Calculated properties

Measurements on FeO (Fm-3m) find a volume of 10.12 Å³/atom (298 K, diffraction). With r²SCAN, we obtain for FeO (space group Fm-3m) a volume of 9.8 Å³ per atom.
With PBE+U, we obtain for orthorhombic NiCuNaO2 (space group No. 62) a volume of 12.6 Å³ per atom.
Calculations on monoclinic Mo3NbC2N2 (space group No. 6) (-0.8% (010) biaxial strain) with r²SCAN yield a volume of 10.4 Å³ per atom.
Calculations on trigonal ordered AlSe0.75S0.25 (space group No. 156) with DFT-LDA yield a volume of 23.3 Å³ per atom.
Experiment gives AgGaS2 (I-42d) a volume of 21.30 Å³/atom (diffraction). Calculations on chalcopyrite AgGaS2 (space group I-42d) with GGA-PBEsol yield a volume of 21.0 Å³ per atom.
Calculations on rhombohedral ordered LiTa0.5Nb0.5O3 (space group No. 146) with PET-OMat-S (machine-learned potential) yield a volume of 10.9 Å³ per atom.
Experiment gives unstrained Zn13Fe (C2/m) a volume of 14.66 Å³/atom (293 K, diffraction). With GGA-PBEsol, we obtain for ζ-Zn13Fe (+0.8% (001) biaxial strain) a volume of 13.9 Å³ per atom.
With GFN1-xTB (tight binding), we obtain for rhombohedral ordered In0.8Al0.2P (space group No. 160) a volume of 25.4 Å³ per atom.
Calculations on monoclinic In3Se2S (space group No. 8) (+1.5% (001) biaxial strain) with PBE+D3(BJ) yield a volume of 28.8 Å³ per atom.
Experimentally, Al2SiO5 (Pnma) has a volume of 10.37 Å³/atom (diffraction). With GGA-PBEsol, we obtain for sillimanite (Al2SiO5) a volume of 10.4 Å³ per atom.
With EAM (force field), we obtain for W4Ag (space group I4/mmm) a volume of 16.4 Å³ per atom.
Experimentally, LaPO4 (P21/c) has a volume of 12.74 Å³/atom (diffraction). With PET-OMAD-S (machine-learned potential), we obtain for tetragonal LaPO4 (space group No. 141) a volume of 13.9 Å³ per atom.